First-principles data

- Re4Fe2PtPd3 intermetallic (space group P4mm): HSE magnetic moment per atom 0.52 μB/atom
- HfZrVTe6 (hafnium zirconium vanadium telluride) (space group Cm), moments aligned ferromagnetically: rVV10 magnetic moment per atom 0.18 μB/atom
- CrPtPd6 intermetallic (space group P4/mmm): optB86b-vdW magnetic moment per atom 0.27 μB/atom
- PbRuO3 (space group P63/mmc), on the lattice of BaRuO3: r²SCAN magnetic moment per atom 0.40 μB/atom
- Cs2PbCrCl6 (cesium lead chromium chloride) (space group Fm-3m), moments aligned ferromagnetically: LDA magnetic moment per atom 0.40 μB/atom
- Zn2Fe3Ge (zinc iron germanide) (space group R-3m), using the Mg2Fe3Ge cell parameters: WC magnetic moment per atom 1.03 μB/atom
- MnRh5Co2 intermetallic (space group I4/mmm): r²SCAN magnetic moment per atom 1.26 μB/atom
- neptunium(III) bromide (space group P6_3/m), (0001) plane strained biaxially by +0.8%: HSE03 magnetic moment per atom 1.00 μB/atom
- Ba2IrScO6 (barium iridium scandium oxide) (space group P4/mmm), P4/mmm ordering, 67% unlike pairs: HSE magnetic moment per atom 0.20 μB/atom
- Ta3Nb2CrC6 (tantalum niobium chromium carbide) (space group P3m1), -3% axial strain in the [1-100] direction: GGA-PBEsol magnetic moment per atom 0.13 μB/atom
- hexagonal Mn3Sn (space group P63/mmc): BEEF-vdW magnetic moment per atom 2.34 μB/atom
- FeCo4Pt6Ni intermetallic (space group Pmm2): GGA-PBEsol magnetic moment per atom 1.10 μB/atom
- PuO (plutonium oxide) (space group R-3m): GGA-PBEsol magnetic moment per atom 0.00 μB/atom
- Ba3SrV2O8 (space group Amm2): GGA-PBEsol magnetic moment per atom 0.11 μB/atom
- Hf4Fe3Rh intermetallic (space group P4/mmm): HSE12s magnetic moment per atom 0.74 μB/atom
- W4Mn3 (space group R-3m), on the lattice of W4Mo3: HSE magnetic moment per atom 1.61 μB/atom
- Mn6CAs2 (space group P-31m), P = 10 GPa: GGA-PBEsol magnetic moment per atom 0.09 μB/atom
- VTi3S4Te4 (space group P3m1): HSE magnetic moment per atom 0.14 μB/atom
- MoIr2Co intermetallic (space group Amm2): GGA-PBEsol magnetic moment per atom 0.12 μB/atom
- Co2Ni3Pt5Cu6 intermetallic (space group P1), P1 ordering, 41% unlike pairs: r²SCAN magnetic moment per atom 0.42 μB/atom
- MnCoCu2Te4 (space group P-42m): GGA-PBEsol magnetic moment per atom 0.00 μB/atom
- VMn2GaO6 (vanadium manganese gallium oxide) (space group R3), under biaxial strain of +1.6% in the (0001) plane, other dimensions fixed: HSE magnetic moment per atom 1.00 μB/atom
- 1T-chromium ditelluride, using the NbTe2 cell parameters: r2SCAN+SOC magnetic moment per atom 0.84 μB/atom [experiment: unstrained CrTe2 (P-3m1): saturation moment per atom 0.5667 μB]
- V5Ge3 (vanadium germanide) (space group P6_3/mcm), -2% axial strain in the [1-100] direction: r²SCAN (remark: doubtful) magnetic moment per atom 0.27 μB/atom
- Mo4Co3Pt3 intermetallic (space group P3m1): GGA-PBEsol magnetic moment per atom 0.42 μB/atom
- lead manganese tungstate (space group P2_1/c): r²SCAN (remark: not the ground state) magnetic moment per atom 0.50 μB/atom
- ZrMn6GaPb5 intermetallic (space group P-6m2): HISS (remark: not the ground state) magnetic moment per atom 1.75 μB/atom
- PrScOS2 (space group P4/nmm): HSE magnetic moment per atom 0.39 μB/atom
- CdLa2MnO6 (cadmium lanthanum manganese oxide) (space group R3), R3 ordering, 43% unlike pairs: HISS magnetic moment per atom 0.30 μB/atom
- KFeF6 (potassium iron fluoride) (space group R-3): PBEsol+SOC magnetic moment per atom 0.37 μB/atom
- UPSe (space group P4/nmm): GGA-PBEsol magnetic moment per atom 0.70 μB/atom [experiment: UPSe (I4/mmm): saturation moment per atom 0.3433 μB (5 K, spontaneous moment from easy-axis magnetisation)]
- Ba2FePtO6 (barium iron platinum oxide) (space group Fm-3m), (110) plane strained biaxially by +0.8%: OFR2 magnetic moment per atom 0.59 μB/atom